DFT results

CrNa2O4 (Fd-3m), compare: structure
functional: PBE
DFT-PBE atomic volume: 12.95 Å3/atom
formation energy (DFT-PBE): -1.918 eV/atom
expt.: CrNa2O4 (Cmcm): volume = 13.84 Å³/atom (diffraction), formation enthalpy = -319.8 kcal/mol (298 K)

SrCs4Cl6 (R-3c), compare: mixture
functional: PBE
DFT-PBE atomic volume: 40.35 Å3/atom
formation energy (DFT-PBE): -2.169 eV/atom

Cr2C3N6 (R-3c), compare: mixture
functional: PBE
DFT-PBE atomic volume: 11.33 Å3/atom
formation energy (DFT-PBE): -0.061 eV/atom
maximum atomic magnetic moment (PBE): 2.42 Bohr magnetons

In2Sn7 (R-3m), compare: mixture
functional: PBE
DFT-PBE atomic volume: 28.16 Å3/atom
formation energy (DFT-PBE): 0.038 eV/atom

Be3MgSiC3 (P21/m), compare: mixture
functional: PBE
DFT-PBE atomic volume: 8.58 Å3/atom
formation energy (DFT-PBE): -0.111 eV/atom

BaCaCl4 (C2/c), compare: mixture
functional: PBE
DFT-PBE atomic volume: 31.15 Å3/atom
formation energy (DFT-PBE): -2.528 eV/atom

CoB (Pnma), compare: elements
functional: PBE
DFT-PBE atomic volume: 7.74 Å3/atom
formation energy (DFT-PBE): -0.399 eV/atom
expt.: volume = 7.86 Å³/atom (diffraction)

BiZnO2Cl (P4mm), compare: mixture
functional: PBE
DFT-PBE atomic volume: 18.60 Å3/atom
formation energy (DFT-PBE): -1.309 eV/atom

GdGaAl (P-6m2), compare: mixture
functional: PBE
DFT-PBE atomic volume: 21.23 Å3/atom
formation energy (DFT-PBE): -0.570 eV/atom
maximum atomic magnetic moment (PBE): 7.04 Bohr magnetons

MoTiB4 (P6/mmm), compare: mixture
functional: PBE
DFT-PBE atomic volume: 8.64 Å3/atom
formation energy (DFT-PBE): -0.695 eV/atom

ScF3 (Pm-3m), compare: structure
functional: PBE
DFT-PBE atomic volume: 16.77 Å3/atom
formation energy (DFT-PBE): -3.966 eV/atom
expt.: volume = 16.15 Å³/atom (300 K, diffraction), formation enthalpy = -1658 kJ/mol (298 K)

NiCuO2 (P3121), compare: mixture
functional: PBE
DFT-PBE atomic volume: 9.64 Å3/atom
formation energy (DFT-PBE): -0.555 eV/atom
maximum atomic magnetic moment (PBE): 1.14 Bohr magnetons

LuAuGe (F-43m), compare: structure
functional: PBE
DFT-PBE atomic volume: 22.43 Å3/atom
formation energy (DFT-PBE): -0.699 eV/atom
expt.: LuAuGe (P63mc): volume = 19.68 Å³/atom (diffraction)

La2SeS2 (P-3m1), compare: structure
functional: PBE
DFT-PBE atomic volume: 28.22 Å3/atom
formation energy (DFT-PBE): -2.150 eV/atom

CuLuSe2 (P21/c), compare: mixture
functional: PBE
DFT-PBE atomic volume: 20.69 Å3/atom
formation energy (DFT-PBE): -1.118 eV/atom

Hf2W2SiH5 (P4/nmm), compare: mixture
functional: PBE
DFT-PBE atomic volume: 9.97 Å3/atom
formation energy (DFT-PBE): -0.292 eV/atom

Nb3Ni2Si (Fd-3m), compare: mixture
functional: PBE
DFT-PBE atomic volume: 14.67 Å3/atom
formation energy (DFT-PBE): -0.409 eV/atom

MnCs4S4 (P-1), compare: mixture
functional: PBE
DFT-PBE atomic volume: 36.69 Å3/atom
formation energy (DFT-PBE): -0.928 eV/atom
maximum atomic magnetic moment (PBE): 3.84 Bohr magnetons